We ran optB88-vdW on Zn3S2Se [P3m1] (+4.5% biaxial strain in the (0001) plane) and found that its electron effective mass is 0.13 mₑ.
We ran MACE-MPA-0 (machine-learned potential) on Te6O11Br2 [Cmcm] (+4.5% shear strain between [001] and [010]) and found that its strain energy per atom is 1.098 meV atom⁻¹ and its shear stress τ is 0.475 GPa.
When the Al-Cu compound AlCu [Pm-3m] is calculated with DFT (r2SCAN), the ΔHf is -0.17 eV/atom. Experimentally, AlCu (η2, C2/m) has a formation enthalpy of -39.9 kJ/mol, or -0.207 eV/atom.
We ran vdW-DF-cx on CrNbCSi [R3m] (-0.8% biaxial strain in the (0001) plane) and found that its electronic density of states near the Fermi level (within about 0.2 eV) is 0.920 states/eV per atom, its mean Fermi velocity ⟨vF⟩ is 2.672 10⁵ m/s, its spin polarization near EF is -9.84 % and its highest spin moment of any atom is 0.257 Bohr magnetons.
We ran SevenNet-0 (machine-learned potential) on HgZn3S2Se2 [P3m1] (remark: without LO-TO splitting) and found that its highest-frequency Γ mode without LO–TO splitting is 292 1/cm.
We ran DFT (LDA) on ScGe2SbS5 [P3m1] (remark: doubtful) and found that its electron effective mass is 0.73 mₑ.
We ran DFT (PBEsol) on Fe2Ni [Cmme] and found that its a-axis lattice constant is 2.857 Å, its lattice parameter b is 3.882 Å, its cell length c is 11.67 Å, its crystal density is 8.745 g/cm^3, its ⟨dNN⟩ is 2.397 Å and its d_min(Ni–any atom) is 2.391 Å.
We ran DFT (PBEsol) on a sheet of NbMoSe4 (+0.8% biaxial strain in its plane) and found that its calculated band gap is 0.00 eV.
We ran hybrid DFT (HSE06) on HgAl2S4 [Fd-3m] (on the lattice of HgCr2S4) and found that its calculated direct gap Eg,dir is 2.513 eV.
We ran DFT (PBE) on a 2D slab of zinc oxide and found that its VBM depth below vacuum is 4.28 eV.
When NaCl-type sodium iodide (+1.6% biaxial strain in the (110) plane) is calculated with DFT (PBEsol), the strain energy per atom is 1.058 meV atom⁻¹ and the ⟨σ∥⟩ (tension positive) is 0.475 GPa.
We ran EAM (force field) on B2 nickel monoaluminide and found that its Voigt–Reuss–Hill shear modulus is 24.30 GPa, its isotropic Young's modulus in the Voigt–Reuss–Hill (VRH) scheme is 67.40 GPa, its elastic constant C11 is 104.2 GPa, its elastic constant C12 is 97.27 GPa, its elastic constant C44 is 65.40 GPa and its isotropic Poisson ratio (VRH) is 0.387. Experimentally, NiAl (Pm-3m) has a shear modulus of 70 GPa (single crystal, aggregate average of measured single-crystal constants), a Young's modulus of 188 GPa (B2, polycrystal, 298 K, stoichiometric), a C11 of 212 GPa (B2, single crystal, 298 K), a C12 of 143.2 GPa (B2), a C44 of 112 GPa (B2, single crystal, 298 K) and a Poisson's ratio of 0.313 (298 K).